DFT results

Formula  Symmetry  Case  experimental value  Theory  Remark  Result
CoAgPtNiAl4  Pmm2  2/2 superlattice  -  MACE-MPA-0 (machine-learned potential)  -  shear modulus (Hill average) 51.90 GPa; Young's modulus (Hill average) 140.3 GPa; Poisson's ratio (Hill average) 0.352; longitudinal speed of sound in a polycrystal 5.287 km/s; transverse speed of sound in a polycrystal 2.529 km/s; elastic Debye temperature 355.4 K
MgCd2Ga  Cmcm  -  -  GGA-PBEsol  -  density 6.606 g/cm³
SnPbSb2O4ICl  Amm2  1/1 superlattice  -  HSE  -  hole mass (harmonic mean over directions) 1.257 m_e
TiCo2CuAlGa  Pmc21  2/2 superlattice  -  PET-OMat-S (machine-learned potential)  -  bulk modulus 140 GPa
MgCdTe2  Pmmn  4 + 4 superlattice  -  r²SCAN  -  density 5.963 g/cm³; mean distance to the nearest neighbour 2.988 Å; lattice constant a 4.253 Å; lattice constant b 6.014 Å; lattice constant c 17.07 Å; mean distance from Cd to its 6 nearest neighbours 3.034 Å
Ni4BC  P-6m2  1/1 superlattice  -  r²SCAN  -  energy of formation 0.10 eV/atom
Ti2ZnN  P63/mmc  -  -  SOGGA  -  energy of formation -1.15 eV/atom
3R-CuAlO2  -  -  a = 2.863, c = 16.979 Å (diffraction), density = 5.104 g/cm³ (rhombohedral, X-ray)  r²SCAN  -  lattice constant a 2.843 Å; lattice constant c 16.97 Å; density 5.138 g/cm³; mean distance to the nearest neighbour 1.875 Å; mean distance from Al to its 6 nearest neighbours 1.903 Å
ordered Mg0.5Cd0.5At2  I-4  1/1 superlattice  -  PET-MAD-S 1.6 (machine-learned potential)  doubtful: it relaxed to a cell whose proportions differ from the given one's by over 8%  shear modulus (Hill average) 4.33 GPa; Young's modulus (Hill average) 11.27 GPa; highest zone-centre vibration of the computed cell 215.4 cm⁻¹; Poisson's ratio (Hill average) 0.302; longitudinal speed of sound in a polycrystal 1.579 km/s; transverse speed of sound in a polycrystal 0.841 km/s
BeAl2Te4  I-4  -  -  GGA-PBEsol  doubtful  mean electron mass 1.42 m_e
Y2FeAu  P4/mmm  -  -  PET-OMat-S (machine-learned potential)  -  volume 20.9 Å³/atom
Sb2S2Te  -  sheet, two layers, parallel, S over Sb  -  TASK  -  ionization energy 5.97 eV
Hf4Fe3Ir  P4/mmm  -  -  PBEsol+SOC  -  density of states within about 0.4 eV of the Fermi level 0.631 states/eV per atom; largest spin moment on one atom 0.560 μB; largest orbital moment on one atom, in size 0.016 μB
ordered TlAlPSb0.5As0.5  Pm  2/2 superlattice  -  PET-OMat-S+D3(BJ) (machine-learned potential)  -  volume 26.5 Å³/atom
Hf4ZnSn  P4/nmm  2/2 superlattice  -  vdW-DF3-opt1  -  energy of formation -0.21 eV/atom
MoAsP  Pca21  2/2 superlattice  -  GGA-PBEsol  -  volume 15.5 Å³/atom